Calculated properties

| Crystal | Symmetry | System | Theory | Remark | Result | lab value |
|---|---|---|---|---|---|---|
| Sr2HfSnO6 | P4/m | - | DFT-PBE | - | wavenumber of the lowest-lying optical phonon at the Brillouin zone centre (negative if imaginary) 54.40 cm⁻¹; mean electronic dielectric constant ε∞ 4.279; mean long-wavelength refractive index 2.068; birefringence Δn (ne − no) 0.005 | - |
| B1 silver chloride | - | (001) plane strained biaxially by +2% | DFT (LDA) | - | wavenumber of the lowest-lying optical phonon at the Brillouin zone centre (negative if imaginary) 101.2 cm⁻¹; mean electronic dielectric constant ε∞ 5.693; mean long-wavelength refractive index 2.386; birefringence Δn (ne − no) 0.067 | unstrained AgCl (Fm-3m): electronic permittivity = 4 (square of refractive index), refractive index = 2.071 (at 589.3 nm) |
| Nb3MoS7Se | P3m1 | - | SCAN | doubtful | electronic DOS in a window of about ±0.4 eV centered on the Fermi energy 0.511 states/eV per atom | - |
| alpha-PbO2-type tin dioxide | - | - | DFT-PBE | - | CBM effective mass 0.17 m_0 | SnO2 (P42/mnm): electron mass = 0.3 m_e (density-of-states) |
| Ba2ZrTiO6 | P4/mmm | +3% uniaxial strain along [001] | DFT (LDA) | - | average volume per atom 14 Å³ per atom | - |
| Mg4TiSiO8 | F-43m | - | SCAN | - | theoretical energy band gap 5.1 eV | - |
| manganese(II) sulfide | P63/mmc | under uniaxial strain of -2.4% in the [0001] direction | DFT-PBE | doubtful | electronic DOS in a window of about ±0.2 eV centered on the Fermi energy 0.085 states/eV per atom | - |
| TiNbO4 | P-4m2 | fixed TiGeO4 cell | DFT-PBE | - | theoretical energy band gap 0.0 eV | - |
| NaHgBr2 | R-3m | - | LAK | doubtful: it includes the strain energy of another functional's geometry | E_f -1.0 eV/atom | - |
| hafnium(IV) nitride | I-43d | - | HSE06@PBE | - | theoretical lowest direct band-gap energy E_dir 3.064 eV | Hf3N4 (cubic Th3P4 type, I-43d): band gap = 1.8 eV (nearly direct; spectroscopy combined with theory, soft X-ray spectroscopy) |
| TaNb3CB3 | R3m | - | MACE-MPA-0 (machine-learned potential) | - | second-order elastic constant C44 224.2 GPa | - |
| zinc blende aluminum phosphide | F-43m | - | DFT-PBE | - | average volume per atom 21 Å³ per atom | - |